DFT results

When TiCo2CuAl2 [Amm2] is calculated with r2SCAN, the volume is 12.3 Å³ per atom.
When F [C2/m] is calculated with rVV10, the volume is 13.9 Å³ per atom.
We ran LDA on ordered MoNiGe1.5Si0.5 [Pm] and found that its volume is 14.3 Å³ per atom.
We ran optPBE-vdW on Na2OsCl6 [R-3] (-0.5% biaxial strain in the (0001) plane) and found that its volume is 24.1 Å³ per atom.
When In4NP2As [C2] is calculated with GFN1-xTB (tight binding), the volume is 23.9 Å³ per atom.
We ran r2SCAN+rVV10 on C3Se8 [P-1] and found that its volume is 23.6 Å³ per atom.
When C6H8Cl6Cu2N4 [P-1] is calculated with rVV10 (remark: not the ground state), the volume is 13.0 Å³ per atom. Measurements on C6H8Cl6Cu2N4 (P-1) find a volume of 13.16 Å³/atom (293 K, diffraction).
We ran PBEsol+D3(BJ) on SbSe2 [C2/m] (+2% biaxial strain in the (001) plane) and found that its volume is 24.8 Å³ per atom.
We ran PBEsol on Mn3Al2B2 [Cmmm] (no spin) and found that its volume is 9.7 Å³ per atom.
When Ruddlesden-Popper Sr2TiO4 [I4/mmm] (+1.5% biaxial strain in the (001) plane) is calculated with rigid-ion Morse (force field), the volume is 14.1 Å³ per atom. In the lab, unstrained Sr2TiO4 (I4/mmm) shows a volume of 13.58 Å³/atom (diffraction).
When RuO2 [C2/m] (-0.5% biaxial strain in the (001) plane) is calculated with r2SCAN, the volume is 11.1 Å³ per atom. When unstrained RuO2 (P42/mnm) is measured, the volume is 10.46 Å³/atom (diffraction).
When ZrSnTe4 [Cmc21] (+1.5% uniaxial strain along [010]) is calculated with PET-OMat-S+D3(BJ) (machine-learned potential), the volume is 30.5 Å³ per atom.
When ZrTeS2 [Pm] (+3% biaxial strain in the (001) plane) is calculated with r2SCAN+D3(BJ), the volume is 24.9 Å³ per atom.
We ran SevenNet-0 (machine-learned potential) on TbPtAs [F-43m] and found that its volume is 22.0 Å³ per atom.
We ran r2SCAN on Mg3Pt2Ga4 [C2/m] and found that its volume is 16.7 Å³ per atom.
We ran PET-MAD-S 1.6 (machine-learned potential) on Mg2MoO5 [Cmcm] (at 15 GPa) and found that its volume is 10.8 Å³ per atom.
We ran r2SCAN on Nb4Ru3PtSi8 [I-42m] and found that its volume is 15.0 Å³ per atom.
When NaAgBaCoV2O8 [P3m1] is calculated with r2SCAN, the volume is 13.4 Å³ per atom.
When In3AlNAs3 [P3m1] is calculated with r2SCAN, the volume is 23.6 Å³ per atom.
When Ru6CoAg [Pm-3] is calculated with PBEsol, the volume is 13.7 Å³ per atom.
When MgCd2ZnTe4 [R3m] (R3m order with 10% unlike pairs) is calculated with PET-OMat-S (machine-learned potential), the volume is 34.2 Å³ per atom.
We ran HSE12+SOC on CaAuIn3 [I4mm] and found that its volume is 25.1 Å³ per atom.
When InB3NP3 [Pm] (at 6 GPa) is calculated with GFN1-xTB (tight binding), the volume is 12.7 Å³ per atom.
When VGe2 [Pnma] is calculated with r2SCAN, the volume is 15.2 Å³ per atom.
When C12H10Cl2HgN2O4 [P-1] is calculated with rVV10, the volume is 11.1 Å³ per atom. Measurements on C12H10Cl2HgN2O4 (P-1) find a volume of 11.63 Å³/atom (298 K, diffraction).
When LaNiAl [P-62m] (+2.4% biaxial strain in the (0001) plane) is calculated with PET-OMAD-S (machine-learned potential), the volume is 19.4 Å³ per atom.
We ran PBEsol on IrGe4 [P3121] (-1% uniaxial strain along [11-20]) and found that its volume is 17.2 Å³ per atom.
We ran PBEsol on Y4Sb3S [Pmm2] (+1% biaxial strain in the (100) plane) and found that its volume is 27.8 Å³ per atom.
When SrGa2P2 [P63/mmc] is calculated with PBEsol+D3(BJ), the volume is 21.4 Å³ per atom.
We ran r2SCAN on Ba2CaTaO6 [C2/m] (+0.5% biaxial strain in the (001) plane) and found that its volume is 15.5 Å³ per atom.
We ran r2SCAN on BeZnSeTe [Ima2] and found that its volume is 22.7 Å³ per atom.
We ran PET-OMAD-S+D3(BJ) (machine-learned potential) on C18H16O4S2 [P21/c] and found that its volume is 9.6 Å³ per atom. Experimentally, it has a volume of 10.39 Å³/atom (293 K, diffraction).